DFT results

1. Co-Ni-Al compound Co2Ni3Al2 (C2/m, monoclinic), (100) facet, 7.5 Å thin film: HSE06 hybrid DFT calculated bandgap energy 0.00 eV
2. NaAcPb2Se4 (I-4m2): DFT (PBEsol) calculated bandgap energy 1.01 eV
3. Pt-Au compound PtAu3 (P-6m2, hexagonal): HSE06 hybrid DFT calculated bandgap energy 0.00 eV
4. Ti-In compound Ti3In (Fm-3m, cubic), (110) facet, 4.6 Å thin film: v2-sregTM calculated bandgap energy 0.00 eV
5. Zr-Ti-Nb compound ZrTi3Nb3, (001)-cut slab, ~15 Å thick, indexed on the ordered crystal's axes, outermost Zr replaced by Ta: DFT (PBEsol) calculated bandgap energy 0.00 eV
6. Y3RhAl3Sn2 (P-62m), (10-10) surface, 12.4 Å film: HSE06 hybrid DFT calculated bandgap energy 0.00 eV
7. GdCrO4 (gadolinium chromate(V)), (110)-cut slab, roughly 10 Å in thickness, outermost O sites occupied by Se: HSE06 hybrid DFT calculated bandgap energy 0.00 eV
8. MgGaAs (magnesium gallium arsenide) (C2, monoclinic), (100) facet, 7.4 Å thin film: HSE12s calculated bandgap energy 0.54 eV
9. NiBiTe (nickel bismuth telluride) (Pmn21, orthorhombic), (100) facet, 11.9 Å thin film: HSEsol calculated bandgap energy 0.00 eV
10. CaZnP (calcium zinc phosphide) (C2/m, monoclinic), (001) facet, 6.3 Å thin film: HSE06 hybrid DFT calculated bandgap energy 1.43 eV
11. Zr2PbC (P63/mmc), (11-20) surface, 6.7 Å film: HSEsol calculated bandgap energy 0.00 eV
12. Co-Rh-Ni-Al compound Co2Rh3NiAl6 (Immm, orthorhombic): HISS calculated bandgap energy 0.00 eV
13. ZrTi2Fe3 (P4/mmm), (110) surface, 8.4 Å film: r2SCAN meta-GGA (remark: doubtful) calculated bandgap energy 0.00 eV
14. PtB (platinum monoboride), (11-20)-cut slab, roughly 9 Å in thickness, outermost Pt sites occupied by Ni: HSE06 hybrid DFT calculated bandgap energy 0.00 eV
15. Mn-Fe-Pt-Ni compound Mn4FePtNi4, (110)-cut slab, ~9 Å thick, indexed on the ordered crystal's axes, outermost Mn replaced by Pd: r2SCAN meta-GGA calculated bandgap energy 0.00 eV
16. Ga6PSb2As3 (P1): PBE0-1/3 calculated bandgap energy 2.25 eV
17. ZrWO4 (zirconium tungsten oxide) (I41/amd, tetragonal), (110) facet, 3.5 Å thin film: DFT (PBEsol) calculated bandgap energy 0.00 eV
18. Cd2K2RbS8Si2Tl (P222, orthorhombic): evGW0@r2SCAN calculated bandgap energy 4.59 eV
19. As8Cd4GeSn3 (I-4m2, tetragonal): HSE06 hybrid DFT calculated bandgap energy 0.00 eV
20. Co-Pd-Mn compound Co4Pd3Mn2 (C2/m, monoclinic): HISS calculated bandgap energy 0.00 eV
21. Ge3Si (P21/m, monoclinic): GW (G0W0 from r2SCAN) calculated bandgap energy 0.82 eV
22. Ga2Te5 (digallium pentatelluride) (I4/m, tetragonal), (101) facet, 5.1 Å thin film: r2SCAN meta-GGA calculated bandgap energy 1.11 eV [measured: Ga2Te5 (I4/m): smallest direct gap = 1.36 eV (film, optical absorption corrected for scattering)]
23. BaSr5Ti4O14 (barium strontium titanium oxide) (Cmmm, orthorhombic): GW (G0W0 from r2SCAN) calculated bandgap energy 3.63 eV
24. ZnBi2F12 (P-1), sheet, 2 layers: HISS+SOC calculated bandgap energy 5.29 eV
25. Rb2NaMnO4 (rubidium sodium manganese oxide) (P21/m, monoclinic), (010) facet, 5.9 Å thin film: r2SCAN meta-GGA calculated bandgap energy 1.99 eV
26. Sc-Ag compound ScAg4 (I4/m, tetragonal), (110) facet, 13.8 Å thin film: HSE03 calculated bandgap energy 0.00 eV
27. AlGaGe2Se2 (P2/m, monoclinic): DD-RSH-CAM calculated bandgap energy 1.49 eV
28. Y2Ni6B (yttrium nickel boride) (Fm-3m, cubic): HSE06 hybrid DFT calculated bandgap energy 0.00 eV
29. Hf-Au-In compound HfAuIn (P-6m2, hexagonal), (11-20) facet, 7.0 Å thin film: r2SCAN meta-GGA calculated bandgap energy 0.00 eV
30. Lu-Ag-Sn compound LuAgSn, (10-10)-cut slab, approximately 8 Å thick: DFT (PBEsol) calculated bandgap energy 0.00 eV
31. Al2Ge2O8Sr (P-3, trigonal), (11-20) facet, 8.0 Å thin film: HSE06 hybrid DFT calculated bandgap energy 3.37 eV
32. Ca2AlF8 (calcium aluminum fluoride) (C2/m, monoclinic), (100) facet, 13.1 Å thin film: HSE06 hybrid DFT calculated bandgap energy 0.00 eV